| Compound | Space group | Case | Theory | Cell volume per atom [Å³ per atom] | measured |
|---|---|---|---|---|---|
| W2N | R-3m | - | DFT-PBE | 12 | - |
| TiMo | Pm3̄m | - | DFT (r2SCAN) | 16 | - |
| GaAl₂BBi₄ | P3m1 | - | DFT-PBE | 30 | - |
| ordered CdSe₀.₅Te₀.₅ | P3m1 | - | PET-OMat-S (machine-learned potential) | 33 | - |
| LaPbAlNbO6 | F-43m | -1.5% biaxial strain in the (001) plane | DFT (r2SCAN) | 12 | - |
| ordered Sr₀.₈₇₅Ca₀.₁₂₅TiO₃ | Pm3̄m | - | DFT-PBE | 12 | - |
| Zn2SnGeO6 | R3 | - | DFT-PBE | 11 | - |
| ordered SnPtS₃.₅Se₀.₅ | Cm | - | PET-OMAD-S (machine-learned potential) | 22 | - |
| Heusler TiCo2Mn | Fm-3m | - | PET-OMat-S (machine-learned potential) | 12 | - |
| cubic perovskite PbTiO₃ | - | - | revTPSS | 12 | PbTiO3 (P4mm): volume 12.67 Å³/atom (158 K, diffraction) |
| Ga₃B₂Sb₅ | R3m | - | PET-OMAD-S (machine-learned potential) | 24 | - |
| YInAlN₃ | I4mm | at 2.5 gigapascals | DFT (LDA) | 12 | - |
| Fe3Co2Mn | P4/mmm | - | DFT-PBE | 12 | - |
| ordered W₀.₇₅Mo₀.₂₅S₂ | P6̄m2 | - | PBE+D3(BJ) | 17 | - |
| ordered Ga₀.₅In₀.₅P₀.₅Sb₀.₅ | R3m | - | rev-vdW-DF2 | 28 | - |
| Au₂In₃Sn | R3̄m | R3̄m ordering, 50% unlike pairs | PET-OMAD-S (machine-learned potential) | 24 | - |